First-principles data

DFT (PBE) gives Rh2CoNiTi2Al2 (Cmmm) an electronic density of states near the Fermi level (within about 0.4 eV) of 0.756 states/eV per atom and a spin polarization ratio near the Fermi energy of 5.29 %. DFT (PBEsol) predicts that the (0001) surface of lithium manganese oxide Li2MnO2 (P-3m1) (slab thickness = 10.5 Å) has an ionization potential of 1.68 eV. DFT (PBE) gives a neutral interstitial C atom in tetragonal molybdenum digermanide (Ge-rich limit, 27-atom supercell) a formation energy E_f of 3.45 eV. HSE06 hybrid DFT gives aluminum antimonide (110) (F-43m) (slab thickness = 6.5 Å) an ionization potential of 5.25 eV. Experiment gives it an ionisation energy of 5.22 eV (single crystal, (110) face, 2e+17 carriers per cm³, 300 K, p-type, photoemission threshold). DFT-LDA predicts that a (10-10) film of gallium(III) nitride (~8 Å thick, outermost Ga replaced by B) has a theoretical direct band gap of 2.152 eV. DFT (PBE) predicts that MoSi3C4 (P3m1) has a lowest zone-center optical phonon frequency (negative if imaginary) of 115.0 cm^-1. DFT-LDA predicts that a sheet of 3R-MoSe2 (R3m) (2 layers) (remark: doubtful) has an electron affinity of 4.23 eV. revPBE gives the tantalum titanium carbide Ta2TiC3 (P-3m1) an electronic density of states near the Fermi level (within about 0.2 eV) of 0.307 states/eV per atom. PET-MAD-S 1.6+D3(BJ) (machine-learned potential) predicts that ZrSnSSe3 (Cm) has a V/N of 25.4 Å³/atom. DFT (PBEsol) gives a sheet of W2Zr2S6TeSe an electronic density of states near the Fermi level (within about 0.4 eV) of 0.525 states/eV per atom and a mixing energy relative to isostructural WZrS3Se and WZrS3Te sheets of -1.607 meV per atom. DFT (PBEsol) predicts that the (001) surface of Mn-Co compound Mn2Co (Fmmm) (slab thickness = 6.0 Å) has an average nearest-neighbor distance ⟨d_NN⟩ of 2.390 Å, a slab thickness between the outermost nuclei of 3.963 Å and a smallest interatomic separation of 2.390 Å. r2SCAN meta-GGA predicts that a neutral Cs monovacancy (site 2 of 3) in Cs3SbAsI9 (P3m1) (28 atoms per supercell) has a M_tot per cell of 0.923 μ_B and a largest single-site spin moment (m_max) of 0.054 μ_B. DFT (PBEsol) gives ordered NiP0.5As0.5 (010) (C2/m) (slab thickness = 8.7 Å) an electronic density of states near the Fermi level (within about 0.2 eV) of 0.470 states/eV per atom. r²SCAN+D3(BJ) predicts that a sheet of GaSe (C2/m) (3 layers) has a theoretical bandgap of 1.47 eV. Experiment gives GaSe (monolayer, P-6m2) a band gap of 3.5 eV (monolayer, film, scanning tunnelling spectroscopy). DFT (PBE) predicts that alpha-calcium (110) (slab thickness = 7.8 Å) has a theoretical bandgap of 0.00 eV. Experiment gives bulk Ca (fcc, Fm-3m) a band gap of 0 eV (a metal, no gap). DFT (PBE) gives a sheet of Zr3TeS5 an electron affinity of 5.14 eV. rev-vdW-DF2 predicts that ordered Si2.5Ge1.5C (100) (I-4m2) (slab thickness = 5.4 Å) has an electronic density of states near the Fermi level (within about 0.2 eV) of 0.407 states/eV per atom. AM05 predicts that the potassium iron arsenide KFe2As2 (I4/mmm) has an electronic density of states near the Fermi level (within about 0.2 eV) of 0.861 states/eV per atom, a spin polarization ratio near the Fermi energy of -64.98 % and a largest single-site spin moment (m_max) of 0.782 μ_B. DFT-LDA gives Au2SiP2 (Cmcm) a V/N of 18.8 Å³/atom. DFT-LDA predicts that hcp copper has an electronic density of states near the Fermi level (within about 0.4 eV) of 0.310 states/eV per atom. DFT (PBEsol) gives a neutral interstitial He atom in Li2ZrTeO6 (R3) (40 atoms per supercell) a maximum host-atom displacement Δr_max of 0.189 Å. r²SCAN+rVV10 gives a sheet of orthorhombic tin(II) selenide (Pnma) (2-layer stack) a theoretical bandgap of 1.05 eV. Measurements on SnSe (alpha phase, Pnma) find a band gap of 1.4 eV (few layers, film, 6 layers, 4.2 K, scanning tunneling spectroscopy). rev-vdW-DF2 gives a sheet of rhombohedral graphite (carbon) (R-3m) (3-layer stack) (remark: without LO-TO splitting) a highest-frequency Γ mode without LO–TO splitting of 1565 cm^-1. PET-OMat-S (machine-learned potential) gives Ga substituting for Cd in a sheet of CdI2 (1 in 12) an energy of substitution of 0.97 eV. PBE+D4 gives AlIn3P2As2 (Fmm2) (remark: doubtful: it includes the strain energy of another functional's geometry) a formation energy of -0.24 eV per atom. PBE+D3 gives silicon dioxide (110) (I-4) (slab thickness = 18.8 Å) an electron affinity of 4.23 eV. As measured, SiO2 (amorphous) has an electron affinity of 0.9 eV (300 K, approximate). BLYP+D3 predicts that the (110) surface of rock-salt ZnO (Fm-3m) (9.2 Å film) has a γ_surf of 2.05 J/m². DFT (PBE) gives ordered Sn0.25Ge0.75 (11-20) (R3m) (film thickness: 4.2 Å, termination: H) (remark: doubtful: it includes the strain energy of another functional's geometry) a γ (relative to bulk and molecular H2) of 0.346 J/m². rev-vdW-DF2 gives a sheet of HfSn2S5Se (Cm) (2 layers) (remark: doubtful) an electron affinity of 5.91 eV. DFT (PBEsol) gives the (010) surface of Hf2Zr3C2N3 (Immm) (9.1 Å film) an average nearest-neighbor distance ⟨d_NN⟩ of 2.197 Å, a slab thickness between the outermost nuclei of 6.936 Å and a smallest interatomic separation of 2.092 Å. DFT (PBE) gives rock-salt yttrium mononitride (Fm-3m) a V/N of 14.7 Å³/atom. When YN (Fm-3m) is measured, the volume is 14.65 Å³/atom (diffraction). DFT-LDA predicts that a substitutional Se impurity at the N site in Zr2CN (R-3m) (sublattice concentration 1/7) (remark: doubtful: it includes the strain energy of another functional's geometry) has an energy of substitution of 4.34 eV.